Sn₂CdBeAs₄ in I4̄2m
functional: r2SCAN meta-GGA
specific surface energy of the easiest face in its most favourable termination: 0.38 J m⁻²

FeHg₃Ag₈Ge₄O₁₆ in Imm2, (011) facet
functional: r2SCAN meta-GGA
γ_surf: 0.5 J m⁻²

Ta₈FeZn₇O₂₈ in P1
functional: r2SCAN meta-GGA
formation energy: -2.6 eV atom⁻¹

CdIBr in R3m, (011̄8) facet
functional: r2SCAN+rVV10
γ_surf: 0.2 J m⁻²

Cr5Si3 in I4/mcm, (001) surface
functional: r2SCAN meta-GGA
γ_surf: 1.8 J m⁻²

Co₅Si₃ in P6₃/mcm, (0001) facet
functional: RPBE
RPBE-calculated hydrogen adsorption energy ΔE_H*: -0.493 eV
RPBE adsorption energy of CO: -2.15 eV
RPBE adsorption energy of H relative to that of CO: 1.66 eV

CdAg₂GeSe₄ in I4̄
functional: r2SCAN meta-GGA
magnetic moment per atom: 0.0 μ_B/atom

AuPd₆V in P4/mmm, (001) facet
functional: RPA, on RPBE's structures
RPA adsorption energy of H: -0.32 eV
ΔE_ads of CO at the RPA level: -0.91 eV
ΔE_H* − ΔE_CO* at the RPA level: 0.59 eV

CoO₂ in I4/m
functional: r2SCAN meta-GGA
bulk modulus B0: 155 GPa

mullite-type Al₅O₉B, (100) facet
functional: G0W0@r2SCAN, with the vacuum from r2SCAN
G₀W₀ ionisation potential (IP): 10.02 eV
electron affinity from one-shot GW: 1.69 eV

ZrGeO₄ in I4₁/a, ion: O, by: vacancy, directions: 1
functional: r2SCAN (on a learned potential's structures, which DFT didn't relax again where its forces were small, with any size correction from that potential's own relaxations)
diffusion barrier of oxygen vacancies along the easiest route: 1.26 eV

MgTe in F-43m
functional: NEVPT2
Co²⁺ ⁴T_1(F) absorption band energy: 0.652 eV
energy of the ⁴T_1(⁴P) absorption band of Co²⁺: 2.25 eV

GeIrTe in Pbca
functional: r2SCAN meta-GGA
mass density: 10.89 g/cc
cohesion energy: 4.87 eV atom⁻¹

CrB-type NiZr
functional: r2SCAN+rVV10
formation energy: -0.5 eV atom⁻¹
measured: formation enthalpy -101 kJ/mol (give or take 0.016, by direct synthesis calorimetry)

TiSe in P6₃/mmc
functional: DFT-LDA
formation energy: -1.2 eV atom⁻¹
measured: TiSe (phase not stated): formation enthalpy -222 kJ/mol, or -1.15 eV/atom (298.15 K, provisional value, uncertainty 42 kJ/mol, phase homogeneity range uncertain, calorimetry)

γ-MoBi₂O₆
functional: r2SCAN meta-GGA
magnetic moment per atom: 0.0 μ_B/atom

Bi₄O₇ in P1̄
functional: DD-RSH-CAM with spin-orbit coupling
computed VBM–CBM gap: 2.7 eV
measured: band gap 1.89 eV (optical gap quoted from earlier work)

TbAs₃Te₆ in P2₁/m
functional: r2SCAN+rVV10
average volume per atom: 30 Å³ per atom

Nb₄Sr₃O₁₂ in Im3̄
functional: r2SCAN+rVV10
bulk modulus B0: 188 GPa

CaGeO₃ in Cmcm
functional: py-sc-fermi, on r2SCAN's energies with HSE06's band edges
remark: or less
log10 of the free electron concentration in cm⁻³ at 300 K: 0.00

IrFe₃Nb₂ in P6₃/mmc, (101̄0) facet
functional: RPBE
remark: on (10−10), next to Nb
RPBE activation energy for H₂* dissociation: 0.14 eV
RPBE transition-state energy for H₂ dissociation: -0.04 eV

Ga5As3Te3 in Pmm2
functional: HSE06 hybrid DFT
average volume per atom: 27 Å³ per atom

ScLa₂Si₂ in P4/mbm
functional: r2SCAN meta-GGA
formation energy: -0.7 eV atom⁻¹

Mn2Ga5 in P4/mbm
functional: r2SCAN meta-GGA
shear elastic modulus: 60 GPa
elastic modulus (E): 145 GPa